Relaxed structures from a DFT study of Ba on Si's site in Si2CN4 (Aea2)

They can include metastable forms and reference structures, such as a clean host or a free molecule. Learned potentials proposed many of the starting structures, and made any amorphous part.

A periodic cell (BaC24N96Si47, charge +2, atomic moments summing to 2.8 μB), relaxed in r2SCAN with forces of up to 0.15 eV/Å left:
168
Lattice="0 -13.9259 0 0 0 -14.5487 10.9346 -6.963 -7.2743" pbc="T T T"
N 10.863 -8.27 -21.441
N 10.149 -17.105 -21.022
Si 7.661 -18.074 -19.399
Si 10.402 -16.783 -19.357
Si 8.702 -9.806 -19.372
N 10.826 -15.157 -19.195
C 8.132 -6.995 -19.19
N 8.018 -5.796 -19.245
N 8.259 -8.194 -19.124
N 7.506 -10.799 -18.651
N 10.244 -10.137 -18.662
N 8.887 -17.148 -18.624
Si 8.727 -16.775 -16.953
Si 7.662 -11.146 -16.971
Si 4.941 -9.775 -16.976
Si 10.394 -9.779 -16.971
Si 5.995 -4.152 -16.977
N 8.348 -15.153 -16.709
C 8.178 -13.96 -16.727
N 8.007 -12.768 -16.689
N 10.713 -8.152 -16.693
C 5.423 -6.962 -16.715
C 10.927 -6.966 -16.686
N 5.596 -5.77 -16.72
N 5.237 -8.152 -16.643
N 7.509 -17.748 -16.224
N 10.251 -17.113 -16.228
N 6.15 -10.752 -16.23
N 3.433 -10.22 -16.234
N 8.88 -10.17 -16.238
N 4.788 -3.168 -16.227
Si 10.4 -16.734 -14.557
Si 6.002 -11.127 -14.556
Si 3.239 -9.853 -14.558
Si 8.721 -9.788 -14.566
Si 2.224 -4.204 -14.574
Si 7.668 -18.092 -14.549
Si 4.936 -16.76 -14.545
C 2.659 -7.054 -14.376
N 2.576 -5.852 -14.4
N 5.244 -15.129 -14.257
N 10.764 -15.11 -14.289
C 5.443 -13.941 -14.307
C 10.927 -13.916 -14.315
N 5.626 -12.75 -14.298
N 2.736 -8.26 -14.307
N 8.332 -8.171 -14.301
C 8.189 -6.976 -14.312
N 8.043 -5.78 -14.258
N 6.156 -17.72 -13.8
N 8.877 -17.097 -13.823
N 2.102 -10.913 -13.805
N 7.509 -10.757 -13.805
N 4.762 -10.172 -13.809
N 10.242 -10.126 -13.811
N 0.693 -3.89 -13.803
N 3.422 -3.245 -13.799
C 0.026 -0.647 -13.104
N 0.06 -13.697 -12.283
Si 8.71 -16.713 -12.162
Si 2.216 -11.129 -12.093
Si 7.663 -11.094 -12.127
Si 4.923 -9.783 -12.132
Si 10.39 -9.736 -12.148
Si 0.533 -4.172 -12.095
Si 6.007 -4.156 -12.125
Si 3.28 -2.856 -12.13
C 10.866 -20.824 -11.871
N 2.93 -15.136 -11.918
N 8.287 -15.107 -11.88
C 2.824 -13.938 -11.893
C 8.171 -13.907 -11.891
N 5.306 -8.157 -11.923
N 10.739 -8.096 -11.89
C 0.017 -6.994 -11.899
C 5.478 -6.966 -11.904
N 2.71 -12.733 -11.834
N 8.052 -12.709 -11.83
N 0.145 -5.798 -11.829
N 5.655 -5.775 -11.823
N 7.532 -17.718 -11.387
N 10.252 -16.997 -11.418
N 0.693 -10.784 -11.36
N 6.145 -10.741 -11.38
N 3.415 -10.123 -11.362
N 8.882 -10.111 -11.381
N 2.045 -3.788 -11.37
N 4.79 -3.187 -11.377
Si 10.37 -16.589 -9.755
Si 7.676 -18.035 -9.713
Si 4.94 -16.729 -9.708
Si 0.542 -11.132 -9.67
Si 5.987 -11.094 -9.707
Si 3.261 -9.761 -9.687
Si 8.72 -9.762 -9.713
Si 2.208 -4.13 -9.684
N 5.327 -15.109 -9.452
C 5.487 -13.914 -9.463
N 8.344 -8.116 -9.466
C 8.208 -6.924 -9.466
N 10.648 -14.987 -9.375
C 10.886 -13.806 -9.428
N 5.655 -12.721 -9.412
N 2.896 -8.138 -9.415
C 2.74 -6.944 -9.446
N 2.585 -5.749 -9.418
N 0.208 -12.746 -9.33
N 8.169 -5.712 -9.347
N 6.166 -17.701 -8.964
N 8.903 -17.076 -8.959
N 7.503 -10.707 -8.953
N 4.784 -10.119 -8.955
N 0.687 -3.772 -8.953
N 3.428 -3.153 -8.952
N 2.052 -10.737 -8.941
N 10.244 -10.075 -8.947
Ba 10.704 -19.463 -7.709
Si 8.693 -16.667 -7.29
Si 2.205 -11.096 -7.265
Si 7.626 -11.064 -7.282
Si 10.395 -9.904 -7.253
Si 4.924 -9.755 -7.283
Si 0.532 -4.139 -7.276
Si 5.997 -4.138 -7.292
Si 3.267 -2.796 -7.274
N 8.32 -15.058 -7.071
C 8.17 -13.864 -7.066
N 2.899 -15.102 -6.991
C 2.747 -13.906 -7.016
N 2.599 -12.711 -6.974
N 8.019 -12.677 -6.997
N 5.32 -8.14 -7.006
C 5.48 -6.949 -7.043
N 0.153 -5.758 -7.005
N 5.659 -5.757 -7.021
N 7.527 -17.69 -6.537
N 0.677 -10.746 -6.532
N 6.134 -10.725 -6.521
N 3.414 -10.097 -6.538
N 8.874 -10.141 -6.516
N 2.051 -3.776 -6.53
N 4.792 -3.168 -6.535
Si 4.945 -16.74 -4.858
Si 0.523 -11.073 -4.857
Si 3.269 -9.756 -4.865
Si 2.2 -4.13 -4.856
Si 5.976 -11.108 -4.848
N 5.327 -15.121 -4.581
C 5.443 -13.922 -4.618
N 5.554 -12.721 -4.591
C 2.686 -6.958 -4.585
N 2.518 -5.764 -4.562
N 0.042 -12.661 -4.482
N 2.837 -8.156 -4.537
N 2.097 -10.823 -4.171
N 6.153 -17.721 -4.107
N 4.788 -10.099 -4.108
N 0.691 -3.71 -4.111
N 3.432 -3.174 -4.106
Si 2.2 -11.095 -2.482
Si 0.544 -4.051 -2.444
Si 3.292 -2.801 -2.439
N 2.953 -15.059 -2.224
C 2.618 -13.911 -2.182
N 0.167 -5.665 -2.126
N 2.217 -12.761 -2.047
N 0.707 -10.563 -1.859
N 2.048 -3.719 -1.67

A periodic cell (BaC24N96Si47, charge -1, atomic moments summing to 0.7 μB), relaxed in r2SCAN:
168
Lattice="0 -13.9259 0 0 0 -14.5487 10.9346 -6.963 -7.2743" pbc="T T T"
N 10.902 -8.206 -21.554
N 10.181 -17.013 -21.021
Si 7.665 -18.086 -19.412
Si 10.384 -16.765 -19.408
Si 8.713 -9.802 -19.405
C 8.114 -7.011 -19.172
N 7.958 -5.818 -19.207
N 8.226 -8.212 -19.1
N 10.736 -15.14 -18.966
C 10.921 -13.954 -19.039
N 7.523 -10.816 -18.666
N 10.241 -10.138 -18.669
N 8.879 -17.171 -18.611
Si 8.722 -16.788 -16.962
Si 7.676 -11.15 -16.988
Si 4.943 -9.808 -16.987
Si 10.391 -9.762 -16.995
Si 5.988 -4.168 -16.982
N 8.322 -15.164 -16.683
C 8.185 -13.968 -16.72
N 8.041 -12.77 -16.69
N 5.288 -8.181 -16.673
N 10.713 -8.139 -16.692
C 5.45 -6.988 -16.733
N 5.606 -5.793 -16.727
N 3.446 -10.211 -16.256
N 7.496 -17.752 -16.22
N 10.243 -17.121 -16.223
N 6.164 -10.775 -16.241
N 8.884 -10.165 -16.242
N 4.774 -3.2 -16.226
Si 10.392 -16.745 -14.558
Si 5.995 -11.128 -14.565
Si 3.22 -9.852 -14.59
Si 8.722 -9.79 -14.572
Si 2.19 -4.197 -14.563
Si 7.654 -18.085 -14.547
Si 4.917 -16.772 -14.549
C 2.679 -7.039 -14.371
N 2.607 -5.833 -14.372
N 5.269 -15.14 -14.285
N 10.742 -15.105 -14.31
C 5.455 -13.95 -14.321
C 10.912 -13.913 -14.337
N 5.641 -12.758 -14.3
N 2.766 -8.244 -14.317
N 8.334 -8.169 -14.312
C 8.182 -6.974 -14.317
N 8.026 -5.78 -14.256
N 6.141 -17.726 -13.795
N 8.867 -17.102 -13.824
N 2.134 -10.924 -13.792
N 7.504 -10.751 -13.811
N 4.758 -10.17 -13.825
N 10.239 -10.127 -13.814
N 0.664 -3.908 -13.812
N 3.402 -3.219 -13.803
C 0.041 -0.615 -13.169
N 0.083 -13.724 -12.308
Si 8.715 -16.711 -12.156
Si 2.216 -11.116 -12.085
Si 7.663 -11.084 -12.131
Si 4.912 -9.776 -12.149
Si 10.396 -9.738 -12.144
Si 0.518 -4.187 -12.119
Si 5.998 -4.139 -12.114
Si 3.256 -2.81 -12.138
N 5.323 -8.148 -11.953
C 10.884 -20.829 -11.905
N 2.946 -15.091 -11.906
N 8.241 -15.101 -11.938
C 2.845 -13.89 -11.868
C 8.151 -13.901 -11.916
N 10.758 -8.105 -11.9
C 5.477 -6.955 -11.916
N 2.808 -12.683 -11.774
N 8.049 -12.7 -11.839
N 0.173 -5.793 -11.755
N 5.641 -5.763 -11.819
N 7.519 -17.699 -11.379
N 10.238 -16.988 -11.434
N 0.699 -10.755 -11.365
N 6.144 -10.727 -11.391
N 3.41 -10.072 -11.365
N 8.882 -10.106 -11.389
N 2.033 -3.761 -11.383
N 4.769 -3.176 -11.381
Si 7.675 -18.02 -9.697
Si 4.926 -16.721 -9.711
Si 10.41 -16.67 -9.724
Si 0.542 -11.113 -9.696
Si 5.997 -11.082 -9.713
Si 8.729 -9.761 -9.71
Si 3.268 -9.74 -9.692
Si 2.194 -4.11 -9.707
N 5.291 -15.092 -9.465
N 10.555 -14.997 -9.482
C 5.465 -13.9 -9.477
C 10.83 -13.831 -9.478
N 8.301 -8.129 -9.492
C 8.169 -6.935 -9.483
C 0.002 -13.916 -9.437
N 5.64 -12.708 -9.43
N 2.916 -8.113 -9.395
C 2.747 -6.921 -9.444
N 2.587 -5.726 -9.425
N 8.088 -5.729 -9.38
N 0.225 -12.735 -9.337
N 6.148 -17.683 -8.963
N 7.513 -10.723 -8.965
N 4.793 -10.107 -8.962
N 10.244 -10.077 -8.959
N 0.68 -3.758 -8.961
N 3.411 -3.139 -8.957
N 8.905 -17.108 -8.941
N 2.053 -10.711 -8.948
Ba 10.716 -19.381 -7.617
Si 8.751 -16.691 -7.251
Si 2.204 -11.077 -7.275
Si 7.674 -11.091 -7.288
Si 4.95 -9.759 -7.286
Si 10.428 -9.797 -7.261
Si 0.525 -4.13 -7.29
Si 5.995 -4.118 -7.285
Si 3.255 -2.792 -7.278
N 8.145 -15.106 -7.132
C 8.109 -13.906 -7.101
C 5.466 -6.942 -7.058
N 5.594 -5.744 -7.054
N 2.874 -15.097 -6.997
C 2.733 -13.898 -7.033
N 2.595 -12.702 -7.006
N 8.051 -12.702 -7.018
N 5.34 -8.14 -7.008
N 0.145 -5.755 -7.031
N 3.433 -10.101 -6.552
N 7.51 -17.718 -6.54
N 0.686 -10.726 -6.531
N 6.157 -10.739 -6.541
N 8.887 -10.134 -6.535
N 2.04 -3.773 -6.536
N 4.77 -3.159 -6.533
Si 4.935 -16.75 -4.853
Si 6.001 -11.117 -4.87
Si 3.287 -9.778 -4.872
Si 2.189 -4.135 -4.859
Si 0.525 -11.048 -4.841
N 5.309 -15.127 -4.577
C 5.444 -13.93 -4.628
N 0.061 -12.667 -4.564
N 5.571 -12.731 -4.616
N 2.882 -8.157 -4.572
C 2.707 -6.964 -4.614
N 2.525 -5.771 -4.596
N 2.109 -10.81 -4.187
N 6.143 -17.726 -4.107
N 4.81 -10.118 -4.124
N 0.683 -3.733 -4.113
N 3.42 -3.187 -4.105
Si 2.15 -11.072 -2.471
Si 0.522 -4.086 -2.435
Si 3.27 -2.808 -2.431
N 2.97 -15.085 -2.211
C 2.671 -13.917 -2.188
N 2.338 -12.756 -2.094
N 0.148 -5.688 -2.14
N 0.703 -10.619 -1.87
N 2.037 -3.748 -1.675

A periodic cell (BaC24N96Si47, charge +1, atomic moments summing to 2.1 μB), relaxed in r2SCAN:
168
Lattice="0 -13.9259 0 0 0 -14.5487 10.9346 -6.963 -7.2743" pbc="T T T"
N 10.173 -17.131 -21.044
Si 7.671 -18.082 -19.414
Si 10.414 -16.8 -19.406
Si 8.708 -9.804 -19.383
N 10.81 -15.161 -19.162
C 8.127 -7.004 -19.178
N 7.995 -5.808 -19.239
N 8.253 -8.202 -19.096
N 7.516 -10.811 -18.659
N 10.249 -10.146 -18.666
N 8.902 -17.162 -18.638
Si 8.739 -16.78 -16.975
Si 7.674 -11.147 -16.979
Si 4.954 -9.784 -16.982
Si 10.399 -9.774 -16.981
Si 6.002 -4.153 -16.988
N 8.357 -15.155 -16.725
C 8.194 -13.962 -16.738
N 8.03 -12.768 -16.693
N 5.27 -8.159 -16.663
N 10.733 -8.15 -16.698
C 5.445 -6.967 -16.726
N 5.61 -5.774 -16.724
N 7.513 -17.74 -16.233
N 10.257 -17.118 -16.233
N 6.163 -10.76 -16.235
N 3.45 -10.204 -16.238
N 8.888 -10.168 -16.241
N 4.789 -3.174 -16.235
Si 7.671 -18.086 -14.559
Si 4.938 -16.761 -14.555
Si 10.406 -16.741 -14.564
Si 6.004 -11.123 -14.561
Si 3.245 -9.842 -14.565
Si 8.728 -9.787 -14.572
Si 2.219 -4.19 -14.578
C 2.677 -7.037 -14.382
N 2.589 -5.834 -14.405
N 5.264 -15.13 -14.273
N 10.769 -15.112 -14.302
C 5.454 -13.94 -14.313
C 10.928 -13.918 -14.326
N 5.632 -12.748 -14.296
N 2.765 -8.241 -14.311
N 8.34 -8.169 -14.307
C 8.194 -6.973 -14.323
N 8.045 -5.778 -14.272
N 0.008 -1.305 -14.203
N 6.156 -17.722 -13.806
N 8.882 -17.1 -13.826
N 2.123 -10.916 -13.814
N 7.513 -10.752 -13.81
N 4.771 -10.162 -13.813
N 10.247 -10.126 -13.818
N 0.685 -3.899 -13.81
N 3.423 -3.23 -13.807
C 0.052 -0.642 -13.129
N 0.051 -13.705 -12.302
Si 8.717 -16.714 -12.164
Si 10.396 -9.737 -12.155
Si 2.228 -11.128 -12.102
Si 7.67 -11.09 -12.132
Si 4.926 -9.778 -12.133
Si 0.534 -4.181 -12.105
Si 6.008 -4.149 -12.128
Si 3.275 -2.835 -12.138
C 10.874 -20.826 -11.88
N 2.922 -15.119 -11.924
N 8.287 -15.105 -11.902
C 2.842 -13.917 -11.894
C 8.174 -13.905 -11.905
N 5.323 -8.153 -11.928
N 10.746 -8.099 -11.897
C 0.018 -7.003 -11.887
C 5.485 -6.96 -11.907
N 2.777 -12.711 -11.822
N 8.053 -12.708 -11.843
N 0.165 -5.804 -11.825
N 5.653 -5.769 -11.823
N 7.532 -17.71 -11.392
N 10.254 -16.996 -11.418
N 0.71 -10.78 -11.37
N 6.154 -10.733 -11.383
N 3.416 -10.101 -11.369
N 8.889 -10.108 -11.387
N 2.046 -3.782 -11.381
N 4.788 -3.178 -11.386
Si 7.678 -18.025 -9.713
Si 4.939 -16.727 -9.713
Si 10.374 -16.596 -9.743
Si 0.552 -11.126 -9.687
Si 5.996 -11.094 -9.708
Si 3.269 -9.757 -9.693
Si 8.72 -9.759 -9.715
Si 2.208 -4.129 -9.698
N 5.322 -15.107 -9.453
C 5.484 -13.912 -9.469
N 8.311 -8.119 -9.484
C 8.191 -6.925 -9.484
N 10.614 -14.971 -9.423
C 0.008 -13.926 -9.429
C 10.862 -13.795 -9.446
N 5.652 -12.72 -9.423
N 2.904 -8.135 -9.406
C 2.747 -6.941 -9.447
N 2.592 -5.746 -9.425
N 8.157 -5.713 -9.369
N 0.219 -12.742 -9.345
N 6.159 -17.706 -8.971
N 8.9 -17.073 -8.959
N 7.513 -10.717 -8.957
N 4.79 -10.12 -8.956
N 10.246 -10.056 -8.954
N 0.689 -3.774 -8.962
N 3.424 -3.151 -8.962
N 2.062 -10.734 -8.946
Ba 10.69 -19.466 -7.705
Si 8.725 -16.684 -7.275
Si 2.209 -11.096 -7.271
Si 7.652 -11.082 -7.282
Si 10.404 -9.863 -7.256
Si 4.936 -9.763 -7.282
Si 0.532 -4.138 -7.286
Si 5.998 -4.136 -7.295
Si 3.267 -2.8 -7.283
N 8.278 -15.082 -7.07
C 8.166 -13.885 -7.067
N 2.895 -15.106 -6.998
C 2.745 -13.909 -7.023
N 2.597 -12.714 -6.981
N 8.058 -12.689 -6.999
N 5.326 -8.147 -7.001
C 5.476 -6.953 -7.048
N 0.151 -5.76 -7.015
N 5.639 -5.759 -7.037
N 7.522 -17.704 -6.547
N 0.687 -10.742 -6.529
N 6.147 -10.737 -6.53
N 3.422 -10.108 -6.538
N 8.878 -10.127 -6.524
N 2.051 -3.779 -6.537
N 4.787 -3.17 -6.541
Si 4.947 -16.746 -4.865
Si 0.526 -11.067 -4.852
Si 5.99 -11.116 -4.859
Si 3.28 -9.762 -4.864
Si 2.199 -4.13 -4.86
N 5.322 -15.125 -4.588
C 5.448 -13.927 -4.622
N 5.565 -12.727 -4.591
C 2.692 -6.959 -4.592
N 2.519 -5.765 -4.568
N 0.054 -12.663 -4.503
N 2.852 -8.155 -4.548
N 2.096 -10.808 -4.158
N 6.16 -17.716 -4.115
N 4.798 -10.112 -4.114
N 0.694 -3.709 -4.112
N 3.431 -3.176 -4.113
Si 2.201 -11.082 -2.459
Si 0.538 -4.047 -2.441
Si 3.293 -2.795 -2.446
N 2.98 -15.055 -2.234
C 2.646 -13.904 -2.183
N 2.253 -12.755 -2.051
N 0.158 -5.653 -2.119
N 0.703 -10.572 -1.868
N 2.048 -3.71 -1.677

A periodic cell (BaC12N48Si23, charge -2), relaxed in r2SCAN with forces of up to 0.19 eV/Å left:
84
Lattice="10.9346 0 0 5.4673 -6.963 -7.2743 5.4673 6.963 -7.2743" pbc="T T T"
C 16.466 0.044 -14.316
N 13.233 1.217 -11.974
C 13.64 0.08 -11.922
N 19.271 -1.218 -11.778
N 14.006 -1.068 -11.841
C 19.148 -0.014 -11.77
N 19.017 1.183 -11.645
Si 13.207 -4.148 -9.752
Si 7.754 -4.096 -9.716
Si 15.97 -2.879 -9.668
Si 10.501 -2.78 -9.71
Si 16.999 2.794 -9.684
Si 11.518 2.886 -9.726
Si 14.271 4.11 -9.698
Si 8.789 4.16 -9.673
N 10.934 -1.154 -9.481
C 11.01 0.049 -9.523
N 11.086 1.254 -9.52
N 16.207 -1.203 -9.383
C 16.429 -0.023 -9.417
N 16.632 1.174 -9.391
N 17.173 -3.86 -9.154
N 11.707 -3.782 -8.962
N 8.992 -3.118 -8.976
N 14.442 -3.298 -8.939
N 7.577 3.185 -8.93
N 13.037 3.16 -8.94
N 10.314 3.832 -8.926
N 15.779 3.766 -8.938
Si 11.539 -4.111 -7.267
Si 8.823 -2.772 -7.277
Si 14.257 -2.835 -7.265
N 13.583 -1.245 -7.27
Si 13.176 2.78 -7.26
Si 7.752 2.879 -7.251
Si 10.494 4.189 -7.255
Si 15.911 4.161 -7.27
Ba 5.883 -5.359 -7.193
C 13.569 -0.049 -7.154
N 14.186 -6.585 -7.072
N 8.562 -1.082 -7.132
N 11.016 -5.713 -7.019
C 8.349 0.094 -7.045
N 13.532 1.154 -6.998
N 10.945 5.801 -7.008
N 16.112 5.817 -6.983
C 15.037 6.515 -7.037
N 8.156 1.284 -6.9
N 13.045 -3.832 -6.495
N 7.714 -3.689 -6.501
N 10.398 -3.052 -6.547
N 15.688 -3.004 -6.478
N 11.668 3.17 -6.508
N 6.238 3.258 -6.533
N 14.405 3.739 -6.532
N 8.948 3.907 -6.537
Si 7.719 -4.013 -4.903
Si 4.946 -2.714 -4.879
Si 6.083 2.902 -4.866
Si 14.268 4.147 -4.865
Si 8.832 4.249 -4.851
Si 13.22 -4.161 -4.817
Si 10.491 -2.82 -4.845
Si 11.542 2.834 -4.808
C 10.971 0.007 -4.571
C 5.473 0.098 -4.569
N 11.113 1.204 -4.583
N 5.711 1.28 -4.63
N 10.817 -1.189 -4.488
N 5.221 -1.073 -4.442
N 13.128 3.092 -4.163
N 11.695 -3.796 -4.083
N 6.218 -3.632 -4.097
N 9.013 -3.261 -4.063
N 7.58 3.313 -4.123
N 4.865 3.856 -4.119
N 10.325 3.852 -4.123
N 3.473 -3.17 -4.049
N 8.01 1.144 -2.537
C 8.19 -0.04 -2.412
N 8.36 -1.23 -2.3
N 2.923 -1.176 -2.122
C 2.837 0.029 -2.139
N 2.721 1.23 -2.062

A periodic cell (BaC12N48Si23, charge -2), relaxed in r2SCAN with forces of up to 0.25 eV/Å left:
84
Lattice="10.9346 0 0 5.4673 -6.963 -7.2743 5.4673 6.963 -7.2743" pbc="T T T"
C 16.401 0.074 -14.244
N 19.167 1.307 -11.974
C 19.194 0.096 -11.901
N 13.85 -1.138 -11.809
N 19.258 -1.105 -11.806
C 13.573 0.036 -11.749
N 13.266 1.2 -11.634
N 10.268 -3.048 -11.327
Si 7.676 -4.134 -9.675
Si 16.931 2.786 -9.654
Si 11.425 2.9 -9.659
Si 13.144 -4.111 -9.622
Si 15.938 -2.909 -9.609
Si 10.381 -2.752 -9.623
Si 14.195 4.142 -9.644
Si 8.69 4.212 -9.573
N 16.226 -1.232 -9.363
N 10.747 -1.117 -9.373
C 16.437 -0.052 -9.423
C 10.887 0.078 -9.404
N 16.651 1.142 -9.438
N 11.014 1.278 -9.384
N 17.105 -3.918 -9.058
N 11.624 -3.717 -8.896
N 14.39 -3.216 -8.856
N 8.878 -3.129 -8.904
N 7.488 3.187 -8.863
N 12.947 3.216 -8.899
N 15.683 3.699 -8.889
N 10.225 3.846 -8.863
N 13.438 -1.064 -7.361
Si 11.475 -4.055 -7.213
Si 8.656 -2.896 -7.197
Si 14.167 -2.611 -7.229
Si 7.664 2.794 -7.191
Si 13.13 2.915 -7.213
Si 15.908 4.136 -7.229
Si 10.376 4.211 -7.197
C 13.501 0.121 -7.149
N 5.471 5.751 -7.127
Ba 5.389 -5.208 -6.972
C 8.166 -0.035 -6.969
N 11.192 -5.711 -6.943
N 8.272 -1.232 -6.934
N 8.067 1.176 -6.948
N 13.552 1.308 -6.908
N 10.689 5.856 -6.932
N 12.982 -3.66 -6.47
N 10.257 -3.109 -6.493
N 11.628 3.293 -6.466
N 8.866 3.804 -6.457
N 14.365 3.89 -6.49
N 7.622 -3.94 -6.442
N 15.572 -2.697 -6.375
N 6.143 3.132 -6.44
Si 7.637 -4.091 -4.811
Si 13.156 -4.025 -4.802
Si 10.39 -2.794 -4.811
Si 4.872 -2.612 -4.753
Si 5.998 2.887 -4.754
Si 11.486 2.865 -4.791
Si 8.746 4.19 -4.78
Si 14.209 4.218 -4.811
C 10.944 0.027 -4.656
N 11.113 1.217 -4.737
N 10.771 -1.167 -4.589
N 5.596 1.297 -4.41
C 5.43 0.109 -4.307
N 11.616 -3.784 -4.053
N 6.094 -3.688 -4.064
N 5.265 -1.071 -4.123
N 13.038 3.203 -4.11
N 10.248 3.82 -4.057
N 8.895 -3.178 -4.026
N 3.374 -3.074 -3.965
N 7.523 3.231 -4.023
N 2.876 1.247 -2.27
N 8.288 -1.199 -2.124
C 8.145 -0.002 -2.145
C 2.853 0.051 -2.132
N 7.964 1.193 -2.091
N 2.885 -1.145 -1.929
N 11.025 0.085 -1.938
C 10.996 -0.632 -0.994

A periodic cell (BaC12N48Si23, charge +2, atomic moments summing to 2.8 μB), relaxed in r2SCAN with forces of up to 0.11 eV/Å left:
84
Lattice="10.9346 0 0 5.4673 -6.963 -7.2743 5.4673 6.963 -7.2743" pbc="T T T"
C 16.475 0.029 -14.269
N 13.195 1.162 -12.076
N 19.279 1.294 -12.07
C 13.626 0.027 -11.935
C 19.207 0.082 -11.945
N 14 -1.107 -11.788
N 19.204 -1.116 -11.825
N 10.265 -3.01 -11.339
Si 7.772 -4.195 -9.716
Si 13.14 -4.15 -9.663
Si 16.965 2.684 -9.672
Si 11.436 2.872 -9.669
Si 14.222 4.106 -9.672
Si 15.924 -2.932 -9.63
Si 10.41 -2.741 -9.638
Si 8.694 4.151 -9.591
N 11.121 1.233 -9.487
C 16.559 -0.165 -9.367
C 10.931 0.048 -9.402
N 16.744 1.023 -9.435
N 10.747 -1.136 -9.269
N 16.383 -1.356 -9.243
N 17.139 -3.996 -8.996
N 11.63 -3.75 -8.922
N 14.407 -3.278 -8.872
N 8.875 -3.13 -8.93
N 7.498 3.139 -8.872
N 12.945 3.246 -8.924
N 15.691 3.583 -8.918
N 10.223 3.799 -8.891
N 13.685 -1.036 -7.357
Si 11.5 -4.13 -7.252
Si 8.746 -2.798 -7.252
Si 14.137 -2.642 -7.29
Si 15.869 3.983 -7.268
C 13.623 0.15 -7.159
Si 7.694 2.805 -7.191
Si 13.111 2.928 -7.247
Si 10.389 4.195 -7.228
N 16.345 5.676 -7.213
N 10.718 5.826 -6.986
N 11.319 -5.769 -6.94
N 8.367 -1.2 -6.905
C 8.199 -0.005 -6.924
N 8.042 1.187 -6.873
N 13.561 1.331 -6.945
Ba 5.329 -5.397 -6.754
N 7.544 -3.76 -6.493
N 12.987 -3.636 -6.482
N 10.237 -3.242 -6.494
N 11.622 3.258 -6.485
N 8.882 3.822 -6.463
N 14.355 3.884 -6.497
N 15.598 -2.828 -6.396
N 6.166 3.152 -6.448
Si 7.639 -4.085 -4.811
Si 13.172 -4.074 -4.823
Si 10.428 -2.873 -4.816
Si 11.501 2.788 -4.837
Si 6.004 2.937 -4.753
Si 8.785 4.176 -4.783
Si 14.192 4.222 -4.807
Si 4.881 -2.631 -4.711
C 10.996 -0.056 -4.696
N 11.169 1.136 -4.739
N 10.833 -1.253 -4.618
N 5.285 -1.047 -4.366
C 5.433 0.149 -4.435
N 5.581 1.337 -4.433
N 11.635 -3.884 -4.069
N 6.109 -3.694 -4.088
N 8.917 -3.246 -4.051
N 13.034 3.162 -4.112
N 3.379 -3.085 -3.999
N 7.525 3.272 -4.038
N 10.276 3.722 -4.04
N 8.493 -1.202 -2.161
C 8.214 -0.027 -2.211
N 2.892 1.198 -2.236
N 7.963 1.154 -2.184
C 2.889 -0.005 -2.136
N 2.887 -1.197 -1.949
N 11.124 0.089 -1.938
C 11.052 -0.698 -1.034

A periodic cell (BaC12N48Si23, charge -1, atomic moments summing to 0.7 μB), relaxed in r2SCAN with forces of up to 0.11 eV/Å left:
84
Lattice="10.9346 0 0 5.4673 -6.963 -7.2743 5.4673 6.963 -7.2743" pbc="T T T"
C 16.364 0.056 -14.353
N 12.93 0.032 -14.261
N 19.091 1.251 -12.159
C 19.148 0.051 -11.992
N 19.248 -1.136 -11.814
C 13.672 0.065 -11.758
N 13.87 -1.124 -11.723
N 13.482 1.258 -11.663
Si 7.636 -4.201 -9.799
Si 13.125 -4.064 -9.699
Si 15.933 -2.92 -9.702
Si 10.335 -2.777 -9.717
Si 16.886 2.752 -9.722
Si 11.405 2.882 -9.712
Si 8.64 4.138 -9.693
Si 14.191 4.185 -9.701
C 16.445 -0.091 -9.478
C 10.869 0.052 -9.461
N 16.535 1.118 -9.505
N 16.367 -1.289 -9.399
N 10.631 -1.13 -9.44
N 11.102 1.237 -9.425
N 17.04 -4.046 -9.193
N 11.593 -3.71 -8.978
N 8.827 -3.198 -8.99
N 12.913 3.292 -8.972
N 15.678 3.728 -8.967
N 10.167 3.812 -8.951
N 14.375 -3.163 -8.941
N 7.457 3.121 -8.944
N 13.497 -1.048 -7.355
Ba 16.033 -5.361 -7.262
Si 11.438 -4.082 -7.307
Si 8.639 -2.855 -7.318
Si 14.156 -2.616 -7.3
Si 7.629 2.791 -7.26
Si 13.086 2.939 -7.295
Si 15.869 4.139 -7.292
Si 10.324 4.2 -7.286
C 13.521 0.145 -7.196
N 11.16 -5.729 -7.05
N 10.679 5.835 -7.052
N 8.216 -1.239 -7.019
C 8.132 -0.035 -7.03
N 8.068 1.171 -6.98
N 13.532 1.338 -7.007
N 5.364 5.74 -7.014
C 6.529 6.262 -6.998
N 12.928 -3.641 -6.559
N 10.17 -3.184 -6.551
N 11.564 3.253 -6.555
N 14.314 3.917 -6.581
N 7.518 -3.875 -6.498
N 15.582 -2.831 -6.467
N 6.098 3.09 -6.527
N 8.809 3.834 -6.529
Si 13.105 -4.081 -4.906
Si 10.367 -2.81 -4.871
Si 11.444 2.863 -4.875
Si 14.179 4.206 -4.896
Si 7.62 -4.106 -4.801
Si 4.847 -2.696 -4.837
Si 5.974 2.847 -4.831
Si 8.713 4.215 -4.842
N 10.81 -1.193 -4.652
C 10.938 0.011 -4.702
N 11.066 1.208 -4.703
N 5.652 1.239 -4.461
C 5.427 0.055 -4.411
N 5.221 -1.125 -4.274
N 12.995 3.197 -4.211
N 11.572 -3.828 -4.132
N 6.074 -3.739 -4.126
N 3.357 -3.182 -4.073
N 8.85 -3.101 -4.1
N 7.492 3.239 -4.101
N 10.221 3.827 -4.143
N 4.756 3.854 -4.13
N 2.806 1.177 -2.487
C 2.768 -0.02 -2.361
N 2.732 -1.221 -2.224
N 8.44 -1.12 -2.172
C 8.218 0.062 -2.186
N 8.053 1.261 -2.104
